Calculations on delafossite copper indium oxide (10-10) (4.8 Å film) with DFT (PBEsol) yield a mean distance to the nearest neighbour of 1.871 Å, a distance between the film's outermost nuclei of 4.413 Å and a shortest distance between two atoms of 1.708 Å. With SCAN, we obtain for W(Ti) in Ti2HfCN2 (P-3m1, #164) (1 in 8) (remark: doubtful: it includes the strain energy of another functional's geometry) a substitution energy of 2.93 eV. Calculations on a neutral H interstitial in Hf3Ge3N8 (R3) (28-atom cell, from the pure elements) with DFT (PBEsol) yield a defect formation energy of 0.55 eV. With r2SCAN meta-GGA, we obtain for Nb3W5 (Im-3m) a highest zone-centre vibration of the computed cell of 262.7 cm⁻¹, an energy of mixing from Nb and W in the Im-3m structure of -51.28 meV/atom, a Poisson's ratio (Hill average) of 0.327, a longitudinal speed of sound in a polycrystal of 5.151 km/s, a transverse speed of sound in a polycrystal of 2.611 km/s and an elastic Debye temperature of 341.8 K. Calculations on CdAl2S4 (C2) with r2SCAN meta-GGA yield a mean electron mass of 0.29 m_e. Calculations on an atomically thin sheet of ordered In0.75Ga0.25Se (Cm, #8) (1 layer) with HSE06@PBE yield a theoretical smallest direct gap of 2.388 eV. Calculations on Cu(i)^0 in Pb3SSeTe (P3m1, #156) (24-atom cell) with r2SCAN meta-GGA yield a largest shift of a host atom of 0.195 Å. Calculations on BiInAsSb (11-20) (R3m, #160) (8.2 Å film) with DFT (PBE) yield a work function of 4.14 eV. Calculations on RhCo2 (10-10) (P-3m1, #164) (11.3 Å film) with DFT (PBE) yield a work function of 4.63 eV. Experiment gives CsVBr3 (P63/mmc) a = 7.57, c = 6.32 Å (diffraction). Calculations on CsVBr3 (P63/mmc, #194) with r2SCAN meta-GGA (remark: not the ground state) yield a lattice constant a of 7.628 Å and a lattice constant c of 6.484 Å. With r2SCAN meta-GGA, we obtain for N(i)^0 in ditantalum silicide (Ta2Si) (I4/mcm, #140) (24-atom cell, Ta-rich) a defect formation energy of -0.22 eV. With r2SCAN meta-GGA, we obtain for a neutral P-on-Al antisite (next to 4 P) in Al3P2As (P3m1) (24-atom cell) a theoretical gap between filled and empty levels of 0.000 eV.